DFT results

formula  space group  system  experiment  method  remark  result
SnAg2MgS4  #111  -  -  HSE  -  computed minimum direct band gap 1.628 eV; hole effective mass m_h* harmonically averaged over directions 0.517 mₑ
NiCo5Fe2  #139  -  -  r²SCAN  -  cell volume per atom 11.0 Å3/atom
Al4Ni2PtCo  #99  -  -  r²SCAN  -  total magnetic moment per atom 0.07 μB per atom
In2AuAg3MgCa  #160  R3m-ordered, unlike-pair fraction 17%  -  SevenNet-0 (machine-learned potential)  -  cell volume per atom 21.0 Å3/atom
SnZrTe4  #36  -  -  B1WC  -  computed band-gap energy 0.88 eV
Sc3BN4  Imm2  -  -  SCAN  -  computed minimum direct band gap 2.089 eV
GaNCl  #12  -  -  HSE  -  computed band-gap energy 3.84 eV
Pd4W3V5  #107  I4mm-ordered, unlike-pair fraction 33%  -  r²SCAN  -  DOS near E_F (about ±0.4 eV) 0.770 states/eV per atom; E − E(I4mm order, 50% unlike pairs) -31.48 meV atom⁻¹
Sn2SrTe3  #71  -  -  r²SCAN  without LO-TO splitting  highest Γ-point phonon frequency 155 cm^-1
GaAuCa  #62  -  volume = 21.31 Å³/atom (diffraction)  r²SCAN  -  cell volume per atom 21.2 Å3/atom
WTa2Ge2  #127  -  -  PET-OMAD-S (machine-learned potential)  -  cell volume per atom 15.8 Å3/atom
MnRhNiZn  Pmmm  -  -  HSE  -  computed band-gap energy 0.00 eV